Computed values

Na$_{2}$PdF$_{3}$Cl (Amm2, No. 38)
functional: r2SCAN
volume: 15.5 Å³ per atom

C$_{6}$H$_{17}$PN$_{2}$O$_{5}$ (P$\bar{1}$, No. 2)
functional: rVV10
remark: doubtful: the cell isn't fully relaxed
lowest Γ-point phonon frequency excluding acoustic modes (imaginary reported as negative): 44.63 1/cm

C$_{10}$H$_{8}$N$_{2}$S$_{2}$ (P2$_{1}$/c, No. 14), 3 GPa
functional: r2SCAN+D3(BJ)-ATM
volume: 9.2 Å³ per atom
expt.: C10H8N2S2 (P21/c) at ambient pressure: volume 10.94 Å³/atom (153 K, diffraction)

CO$_{2}$ (P4$_{2}$/mnm, No. 136), 0.5 GPa
functional: LDA
calculated minimum direct band gap: 6.910 eV

Ga2Se2S (Cm), on the lattice of Sb2Se2S
functional: HSE06
remark: doubtful: a control may not isolate what it is meant to, or may not be quite as described
m$_{e}$*: 0.13 m₀

V$_{2}$MoSe$_{6}$ (P$\bar{6}$m2, No. 187), +2% strain applied along the [11$\bar{2}$0] axis
functional: SOGGA
net magnetic moment μ: 0.18 μ_B/atom

MnS$_{6}$F$_{2}$ (C2/m, No. 12), FM
functional: rev-vdW-DF2
volume: 18.5 Å³ per atom

B$_{2}$Al$_{2}$AsSb$_{3}$ (Fmm2, No. 42)
functional: BLYP
N(E) within ~0.2 eV of E$_{F}$: 0.014 states/eV per atom

CaSnC$_{2}$O$_{6}$ (R$\bar{3}$, No. 148), (0001) biaxial strain, ε = +3%
functional: PBEsol
remark: doubtful
direction-averaged hole mass m$_{h}$ (harmonic mean): 2.409 m₀

SnPt$_{2}$SSe$_{5}$ (P3m1, No. 156), (0001) biaxial strain, ε = +3%
functional: HSE06+D3(BJ)
N(E) within ~0.2 eV of E$_{F}$: 0.071 states/eV per atom

PbMgSnS$_{3}$ (P3m1, No. 156)
functional: MS0
direction-averaged hole mass m$_{h}$ (harmonic mean): 0.227 m₀

C$_{20}$H$_{16}$Br$_{2}$ (P$\bar{1}$, No. 2), (001) biaxial strain, ε = -0.75%
functional: HSE06+D3
lattice constant a: 4.439 angstrom
b: 7.416 angstrom
cell length c: 12.53 angstrom
ρ: 1.722 g/cm3
average nearest-neighbour interatomic distance: 1.180 angstrom
minimum first-shell distance around C: 1.082 angstrom

zinc-blende MgSe (F-43m), +1.5% biaxial strain in the (001) plane
functional: PET-OMat-S (machine-learned potential)
energy difference ΔE with respect to the unstrained lattice: 1.593 meV atom⁻¹
⟨σ$_{∥}$⟩ (tension positive): 0.617 GPa

LaLuSi$_{2}$ (Amm2, No. 38)
functional: LDA
remark: doubtful: it includes the strain energy of another functional's geometry
formation energy: -0.73 eV per atom

SnSi6C3Ge4 (Cm)
functional: LDA
remark: doubtful: it includes the strain energy of another functional's geometry
formation energy: 0.18 eV per atom

bcc Fe (Im$\bar{3}$m, No. 229)
functional: PBEsol+DMFT
largest lasting magnetic moment of any d shell in the paramagnetic regime: 1.633 Bohr magnetons
largest instantaneous d-shell moment m$_{inst}$: 2.272 Bohr magnetons

C$_{7}$H$_{3}$F$_{2}$N (P2$_{1}$/m, No. 11), 1.5 GPa
functional: rVV10
volume: 10.3 Å³ per atom
expt.: C7H3F2N (P21/m) at ambient pressure: volume 11.80 Å³/atom (172 K, diffraction)

Mg$_{7}$Zn (P$\bar{6}$m2, No. 187), +1% strain applied along the [1$\bar{1}$00] axis
functional: BEEF-vdW
calculated energy gap: 0.00 eV

InBiSe2 (R3m)
functional: r2SCAN+rVV10
m$_{e}$*: 0.23 m₀

SnHBr$_{3}$ (P6$_{3}$, No. 173)
functional: r2SCAN+D3(BJ)
calculated minimum direct band gap: 3.614 eV

ZrNbO$_{4}$ (R$\bar{3}$m, No. 166)
functional: SevenNet-l3i5 (machine-learned potential)
volume: 11.1 Å³ per atom

BaLaAlO4 (I4mm)
functional: PBEsol
direction-averaged hole mass m$_{h}$ (harmonic mean): 1.194 m₀

Lu$_{2}$CN$_{2}$O$_{2}$ (P$\bar{3}$m1, No. 164)
functional: HSE06
calculated minimum direct band gap: 5.199 eV

Mg$_{3}$Hg$_{3}$Se$_{4}$Te$_{2}$ (P3m1, No. 156)
functional: HSE06
formation energy: -0.77 eV per atom